Calculated properties

## rutile TiO2 (P42/mnm)
HSE06 results
volume: 10 Å³ per atom
expt.: volume 10.38 Å³/atom (diffraction)